DFT results

Calculations on Sc$_{2}$CuAgSn$_{2}$S$_{6}$ (Cm, monoclinic) (+1% axial strain in the [100] direction) with CAM-B3LYP yield a calculated band gap E$_{g}$ of 3.9 eV. Calculations on titanium(IV) selenide (P6$_{3}$mc, hexagonal) ((0001) plane strained biaxially by +0.8%) with DFT-LDA yield a N(E) within ~0.2 eV of E$_{F}$ of 0.364 states/eV per atom, an E$_{strained}$ − E$_{unstrained}$ of 0.636 meV/atom and a mean in-plane stress σ$_{∥}$ (positive = tensile) of 1.000 GPa. With r²SCAN+D4, we obtain for CdLuNO (Pmma) a V/N of 15 Å3/atom. With r2SCAN meta-GGA, we obtain for delafossite AgAlO2 (R-3m) (+1.6% biaxial strain in the (0001) plane) an out-of-plane strain normal to (0001) of -0.429 %. Calculations on ordered Sn$_{0.125}$Ge$_{0.25}$Si$_{0.625}$ (P$\bar{4}$2m, tetragonal) (-1% axial strain in the [001] direction) with PET-OMAD-S (machine-learned potential) yield a V/N of 22 Å3/atom. Calculations on ordered Ge$_{0.25}$Si$_{0.75}$ (P$\bar{4}$m2, tetragonal) (ε$_{biax}$ = +1.5% in the (001) plane, all other strains zero) with optPBE-vdW yield an E$_{strained}$ − E$_{unstrained}$ of 5.356 meV/atom and a mean in-plane stress σ$_{∥}$ (positive = tensile) of 2.652 GPa. Calculations on Ge$_{2}$TiF$_{8}$ (C2/m, monoclinic) with vdW-DF3-opt1 (remark: doubtful: it includes the strain energy of another functional's geometry) yield an E$_{f}$ of -2.8 eV per atom. With GGA-PBEsol, we obtain for diruthenium trioxide (R$\bar{3}$c, rhombohedral) (remark: doubtful: the cell is unstable against strain in DFT) a C11 of 135.1 GPa, a C12 of 456.7 GPa, a C13 of 251.2 GPa, a C33 of 296.1 GPa and a C44 of 115.1 GPa. With rVV10, we obtain for elemental iodine (P2/c, monoclinic) a calculated band gap E$_{g}$ of 0.7 eV. Experimentally, I (Cmce) has a band gap of 1.3 eV. With PET-OMat-S (machine-learned potential), we obtain for ordered Zr$_{2}$In$_{0.5}$Ga$_{0.5}$ (C2/m, monoclinic) (remark: without LO-TO splitting) a highest Γ-point phonon frequency of 194 cm⁻¹. With PBEsol+DMFT, we obtain for FeMn$_{3}$Al$_{4}$ (P4/mmm, tetragonal) a maximum dynamically screened moment of a d shell in the paramagnetic state of 2.550 μB and a maximum instantaneous local moment of a d shell of 2.951 μB. With BEEF-vdW, we obtain for A15 V3Ir (Pm-3n) a V/N of 14 Å3/atom. When it is measured, the volume is 13.70 Å³/atom (diffraction). With LAK, we obtain for Co3CuAl4 (P4/mmm) a N(E) within ~0.2 eV of E$_{F}$ of 0.347 states/eV per atom. Calculations on AlSeCl (P3m1) with AFQMC yield an energy of cohesion of 3.927 eV per atom. With r2SCAN meta-GGA, we obtain for AgCuScAlS$_{4}$ (I$\bar{4}$, tetragonal) an E$_{f}$ of -1.1 eV per atom. Calculations on TiIrAl$_{3}$ (P3m1, trigonal) with PET-MAD-S 1.6 (machine-learned potential) yield a C44 of 48.74 GPa, a polycrystalline Poisson's ratio ν (Hill average) of 0.311, a polycrystalline longitudinal sound velocity of 5.510 km s⁻¹, a transverse sound velocity v$_{t}$ of the polycrystalline aggregate of 2.885 km s⁻¹ and a θ$_{D}$^el of 373.1 K. With GGA-PBEsol, we obtain for Heusler Co$_{2}$FeSi ((001) plane strained biaxially by +2.25%) (remark: without LO-TO splitting) a highest Γ-point phonon frequency of 325 cm⁻¹. Calculations on Ca$_{2}$SrBr$_{6}$ (P$\bar{6}$2m, hexagonal) with GGA-PBEsol yield an electron effective mass of 0.50 m0. With r2SCAN meta-GGA, we obtain for Rb$_{3}$CdH$_{5}$ (I4/mcm, tetragonal) ((001) plane strained biaxially by +0.8%) an E$_{strained}$ − E$_{unstrained}$ of 0.203 meV/atom and a mean in-plane stress σ$_{∥}$ (positive = tensile) of 0.188 GPa. Calculations on ordered In$_{0.4}$Ga$_{0.6}$N (I$\bar{4}$m2, tetragonal) with WC yield a calculated band gap E$_{g}$ of 0.4 eV. When In0.4Ga0.6N (alloy, P63mc) is measured, the band gap is 2.05 eV (film, optical transmission). With r²SCAN+D3(BJ), we obtain for Sc$_{2}$AsPSe$_{8}$ (C2, monoclinic) (remark: doubtful) a one-third of the trace of the high-frequency dielectric tensor of 10.25 and a static refractive index n(0) averaged over directions of 3.202. Calculations on ZrTiCo2Cu2In2 (P-4m2) (+0.8% biaxial strain in the (110) plane) with GGA-PBEsol (remark: without LO-TO splitting) yield a highest Γ-point phonon frequency of 239 cm⁻¹. Calculations on Nb$_{2}$AlC (Cm, monoclinic) with BEEF-vdW yield a N(E) within ~0.4 eV of E$_{F}$ of 0.361 states/eV per atom. With optPBE-vdW, we obtain for LiBGeO$_{4}$ (I$\bar{4}$, tetragonal) (cell parameters taken from LiBSiO$_{4}$) a calculated band gap E$_{g}$ of 4.8 eV.